{"compound": "rutile tin dioxide", "space_group": "P4₂/mnm, no. 136", "expt.": "refractive index 2.006 (rutile), size of the birefringence 0.097 (cassiterite (rutile), at 589 nm)", "method": "r²SCAN0", "remark": "of the electrons alone, at long wavelengths", "index of refraction (n)": 1.91, "birefringence magnitude": 0.0905}
{"compound": "hcp lutetium", "expt.": "C33 80.86 GPa (single crystal, ultrasonic), C44 27.34 GPa (hcp, single crystal, 198 K), C66 28.03 GPa (hcp, single crystal, 198 K)", "method": "rev-vdW-DF2", "elastic constant C33 [GPa]": 101, "elastic constant C44 [GPa]": 32.9, "elastic constant C66 [GPa]": 33.8}
{"compound": "pyrochlore lanthanum hafnate", "space_group": "Fd-3m, no. 227", "expt.": "La2Hf2O7 (Fd-3m): band gap 5.6 eV (film, photoconductivity)", "method": "B3LYP", "calculated VBM–CBM gap [eV]": 6.32}
{"compound": "α-vanadium pentoxide", "space_group": "Pmmn, no. 59", "system": "at the r2SCAN+rVV10 geometry", "expt.": "optical gap 2.11 eV (orthorhombic Pmmn, powder, 300 K, UV-vis diffuse reflectance)", "method": "r²SCANh", "calculated VBM–CBM gap [eV]": 2.92}
{"compound": "anatase titanium dioxide", "space_group": "I4₁/amd, no. 141", "method": "HSE06+D3", "frequency of the highest optical mode at Γ with LO–TO splitting [cm⁻¹]": 908}
{"compound": "hexagonal tantalum diboride", "expt.": "bulk modulus 336.3 GPa (AlB2-type hexagonal, powder, equation of state from high-pressure X-ray diffraction)", "method": "hybrid DFT (HSE06)", "bulk modulus [GPa]": 326}
{"compound": "Ce₆Si₄S₁₇", "space_group": "P-1, no. 2", "expt.": "volume 23.41 Å³/atom (diffraction)", "method": "revPBE+D3", "average volume per atom [Å³/atom]": 22.4}
{"compound": "rock-salt KBr", "space_group": "Fm-3m", "system": "on the r2SCAN+rVV10 structure", "expt.": "band gap 7.4 eV", "method": "CAM-B3LYP", "calculated minimum vertical gap between the valence and conduction bands [eV]": 8.47}